We ran DFT-PBE on In2PAs (space group Pmn21) and found that its lattice constant a is 4.283 Å, its lattice constant b is 8.584 Å, its lattice constant c is 6.052 Å, its density is 5.008 g/cm³, its mean distance to the nearest neighbour is 2.599 Å and its shortest distance from In to its first shell of neighbours is 2.579 Å. When Ge2SbGaTe5 (space group P3m1) is calculated with rev-vdW-DF2, the lattice constant a is 4.195 Å, the lattice constant c is 16.77 Å, the density is 6.335 g/cm³, the mean distance to the nearest neighbour is 2.928 Å, the shortest distance from Sb to its first shell of neighbours is 3.003 Å and the longest distance from Sb to its first shell of neighbours is 3.186 Å. We ran DFT-PBE on Zn4S3Te (space group Cm) and found that its lattice constant a is 14.76 Å, its lattice constant b is 3.985 Å, its lattice constant c is 6.880 Å, its density is 4.500 g/cm³, its mean distance to the nearest neighbour is 2.401 Å and its β of the conventional cell is 117.7 °. We ran DFT-PBE on MgY2Te4 (space group P-6m2) (+1% isotropic strain within the (0001) plane) and found that its lattice constant a is 5.274 Å, its lattice constant c is 12.03 Å, its density is 4.085 g/cm³, its mean distance to the nearest neighbour is 2.884 Å, its shortest distance from Mg to its first shell of neighbours is 2.886 Å and its longest distance from Mg to its first shell of neighbours is 3.045 Å. We ran DFT-PBE on NdLu2CrSe6 (space group P21/m) and found that its lattice constant a is 11.17 Å, its lattice constant b is 3.994 Å, its lattice constant c is 11.48 Å and its β of the conventional cell is 108.7 °. When Li2MgMn3O8 (space group R-3m) is calculated with PBE+U, the lattice constant a is 5.822 Å and the lattice constant c is 14.69 Å. We ran DFT-r2SCAN on rock-salt NaF (space group Fm-3m) and found that its lattice constant a is 4.571 Å, its density is 2.919 g/cm³, its mean distance to the nearest neighbour is 2.286 Å, its shortest distance from Na to its first shell of neighbours is 2.286 Å and its longest distance from Na to its first shell of neighbours is 2.286 Å. Experiment gives it a = 4.62 Å (cubic) and a density of 2.78 g/cm³ (villiaumite). When TaNbN2 (space group P3m1) (+2% axial strain in the [11-20] direction) is calculated with DFT-PBEsol, the lattice constant a is 2.954 Å, the lattice constant c is 16.55 Å, the density is 11.88 g/cm³, the mean distance to the nearest neighbour is 2.187 Å, the shortest distance from Ta to its first shell of neighbours is 2.183 Å and the longest distance from Ta to its first shell of neighbours is 2.213 Å. When Sr3GaNbO7 (space group I4mm) is calculated with DFT-PBEsol, the lattice constant a is 3.923 Å, the lattice constant c is 20.86 Å, the density is 5.560 g/cm³ and the mean distance to the nearest neighbour is 2.083 Å. We ran DFT-r2SCAN on In2Ga3As5 (space group Imm2) (-0.8% isotropic strain within the (001) plane) and found that its lattice constant a is 4.093 Å, its lattice constant b is 20.47 Å, its lattice constant c is 5.902 Å, its density is 5.464 g/cm³, its mean distance to the nearest neighbour is 2.486 Å and its shortest distance from Ga to its first shell of neighbours is 2.452 Å. We ran DFT-PBEsol on Co3Pt2Pd (space group P4/mmm) and found that its lattice constant a is 2.650 Å, its lattice constant c is 10.97 Å, its density is 14.52 g/cm³, its mean distance to the nearest neighbour is 2.616 Å, its shortest distance from Co to its first shell of neighbours is 2.613 Å and its longest distance from Co to its first shell of neighbours is 2.650 Å. We ran DFT-PBEsol on AgLi2CuS2 (space group P-6m2) (at 12 GPa) and found that its lattice constant a is 3.990 Å, its lattice constant c is 5.708 Å, its density is 5.264 g/cm³, its mean distance to the nearest neighbour is 2.434 Å, its shortest distance from Ag to its first shell of neighbours is 2.303 Å and its longest distance from Ag to its first shell of neighbours is 2.303 Å. When Bi2Te3-type In2Te3 (space group R-3m) (+2.4% biaxial strain in the (0001) plane) is calculated with PBE+D3(BJ), the lattice constant a is 4.389 Å, the lattice constant c is 27.53 Å, the density is 6.644 g/cm³, the mean distance to the nearest neighbour is 2.978 Å, the shortest distance from Te to its first shell of neighbours is 2.934 Å and the longest distance from Te to its first shell of neighbours is 3.158 Å. As measured, In2Te3 (tetradymite type, R-3m) has a = 4.27, c = 29.65 Å (high-pressure phase). As measured, unstrained In2Te3 (fcc, F-43m) has a density of 5.78 g/cm³. When PbSn4S5 (space group I4/mmm) (+2% axial strain in the [110] direction) is calculated with DFT-PBEsol, the lattice constant a is 4.119 Å, the lattice constant c is 28.82 Å, the density is 5.723 g/cm³, the mean distance to the nearest neighbour is 2.837 Å, the shortest distance from S to its first shell of neighbours is 2.818 Å and the longest distance from S to its first shell of neighbours is 2.950 Å. When unstrained PbSn4S5 (montesite) is measured, the density is 5.66 g/cm³ (natural, massive; species status uncertain). When Sb2Se2Te (space group R-3m) (-1% isotropic strain within the (0001) plane) is calculated with PBE+D3(BJ), the lattice constant a is 4.068 Å, the lattice constant c is 28.89 Å, the density is 6.365 g/cm³, the mean distance to the nearest neighbour is 2.871 Å, the shortest distance from Sb to its first shell of neighbours is 2.808 Å and the longest distance from Sb to its first shell of neighbours is 3.125 Å. In experiments on unstrained Sb2Se2Te (tetradymite type, R-3m), a = 4.105 Å. When W2MoNbS8 (space group P3m1) (at 4 GPa) is calculated with rev-vdW-DF2, the lattice constant a is 3.171 Å, the lattice constant c is 23.52 Å, the density is 6.591 g/cm³, the mean distance to the nearest neighbour is 2.416 Å and the mean distance from the S site to its 3 nearest neighbours is 2.416 Å. We ran DFT-PBE on Bi4AsO4Br (space group C2/m) (-3% biaxial strain in the (001) plane) and found that its lattice constant a is 12.55 Å, its lattice constant b is 3.814 Å, its lattice constant c is 8.330 Å, its density is 9.069 g/cm³, its mean distance to the nearest neighbour is 2.424 Å and its shortest distance from Bi to its first shell of neighbours is 2.237 Å. We ran DFT-PBE on a sheet of In4Te2SeS (+1.5% uniaxial strain along a shortest lattice vector) and found that its lattice constant a is 4.246 Å, its lattice constant b is 7.208 Å, its mean distance to the nearest neighbour is 2.729 Å, its height between the outermost atoms is 5.489 Å, its shortest distance from Se to its first shell of neighbours is 2.721 Å and its longest distance from Se to its first shell of neighbours is 2.724 Å. When PdAl2Ge2 (space group P-3m1) is calculated with DFT (LDA), the lattice constant a is 4.051 Å, the lattice constant c is 6.112 Å, the density is 5.842 g/cm³ and the mean distance to the nearest neighbour is 2.591 Å. When YRe2SiC (space group Cmcm) (-0.75% axial strain in the [100] direction) is calculated with DFT-PBEsol, the lattice constant a is 3.885 Å, the lattice constant b is 10.81 Å, the lattice constant c is 7.250 Å, the density is 10.93 g/cm³, the mean distance to the nearest neighbour is 2.189 Å and the shortest distance from C to its first shell of neighbours is 1.931 Å. When Nb4VC5 (space group R-3m) (at 6 GPa) is calculated with DFT-PBEsol, the lattice constant a is 3.091 Å, the lattice constant c is 37.62 Å, the density is 7.723 g/cm³, the mean distance to the nearest neighbour is 2.170 Å, the shortest distance from C to its first shell of neighbours is 2.108 Å and the longest distance from C to its first shell of neighbours is 2.210 Å. We ran DFT (LDA) on TaTiSi2 (space group Cmmm) (+1.6% biaxial strain in the (010) plane) and found that its lattice constant a is 3.566 Å, its lattice constant b is 4.390 Å, its lattice constant c is 7.564 Å, its density is 7.994 g/cm³, its mean distance to the nearest neighbour is 2.581 Å and its shortest distance from Si to its first shell of neighbours is 2.563 Å. When Ba2ZrSnO6 (space group Fm-3m) (at 6 GPa) is calculated with DFT-r2SCAN, the lattice constant a is 8.243 Å, the density is 6.886 g/cm³ and the mean distance to the nearest neighbour is 2.224 Å. When AuBe (space group P213) is calculated with DFT-PBEsol, the lattice constant a is 4.678 Å, the density is 13.36 g/cm³, the mean distance to the nearest neighbour is 2.492 Å and the shortest distance from Au to another atom is 2.492 Å. In experiments on AuBe (P213), a = 4.669 Å (300 K, synchrotron powder XRD). When BaSiO3 (space group Amm2) (-1% isotropic strain within the (001) plane) is calculated with DFT-PBEsol, the lattice constant a is 3.160 Å, the lattice constant b is 6.270 Å, the lattice constant c is 6.549 Å, the density is 5.462 g/cm³, the mean distance to the nearest neighbour is 1.857 Å and the shortest distance from O to its first shell of neighbours is 1.619 Å. Measurements on unstrained BaSiO3 (orthorhombic, P212121) find a density of 4.399 g/cm³ (298 K). When InLiO (space group P4/mmm) (+1.5% biaxial strain in the (001) plane) is calculated with DFT-PBEsol, the lattice constant a is 3.026 Å, the lattice constant c is 4.446 Å, the density is 5.620 g/cm³, the mean distance to the nearest neighbour is 2.167 Å, the shortest distance from Li to its first shell of neighbours is 2.140 Å and the longest distance from Li to its first shell of neighbours is 2.140 Å. We ran DFT-PBEsol on WP2 (space group C2/m) (-1.5% uniaxial strain along [010]) and found that its lattice constant a is 8.472 Å, its lattice constant b is 3.103 Å, its lattice constant c is 7.482 Å, its density is 9.508 g/cm³, its mean distance to the nearest neighbour is 2.376 Å and its shortest distance from P to its first shell of neighbours is 2.185 Å. Experimentally, WP2 (alpha, monoclinic OsGe2-type, C2/m) has a = 8.49, b = 3.162, c = 7.456 Å (single crystal, single-crystal X-ray diffraction, on the paper's own axes). Experimentally, unstrained WP2 (α, C2/m) has a density of 9.3 g/cm³. We ran DFT-PBEsol on Na3PS4 (space group I-43m) (+1.5% uniaxial strain along [111]) and found that its lattice constant a is 6.921 Å, its density is 2.287 g/cm³, its mean distance to the nearest neighbour is 2.342 Å, its shortest distance from S to its first shell of neighbours is 2.061 Å, its longest distance from S to its first shell of neighbours is 2.068 Å and its mean transverse strain is -0.682 %. As measured, unstrained Na3PS4 (cubic, I-43m) has a = 6.997 Å and a density of 2.2 g/cm³ (approximate value). We ran PBE+D3(BJ) on LaIBr (space group P-6m2) and found that its lattice constant a is 4.165 Å, its lattice constant c is 14.34 Å, its density is 5.332 g/cm³ and its mean distance to the nearest neighbour is 3.135 Å. We ran rev-vdW-DF2 on GeSb2S4 (space group R3m) (-0.75% isotropic strain within the (0001) plane) and found that its lattice constant a is 3.834 Å, its lattice constant c is 38.02 Å, its density is 4.574 g/cm³, its mean distance to the nearest neighbour is 2.654 Å, its shortest distance from Sb to its first shell of neighbours is 2.657 Å and its longest distance from Sb to its first shell of neighbours is 2.908 Å. We ran DFT-PBEsol on Mg2Zn3S3Se2 (space group R3m) and found that its lattice constant a is 3.935 Å, its lattice constant c is 48.78 Å, its density is 3.800 g/cm³ and its mean distance to the nearest neighbour is 2.379 Å. We ran DFT-PBEsol on PtAgCu (space group Imm2) (at 3 GPa) and found that its lattice constant a is 2.744 Å, its lattice constant b is 3.690 Å, its lattice constant c is 8.402 Å, its density is 14.31 g/cm³, its mean distance to the nearest neighbour is 2.656 Å and its mean distance from the Pt site to its 12 nearest neighbours is 2.719 Å.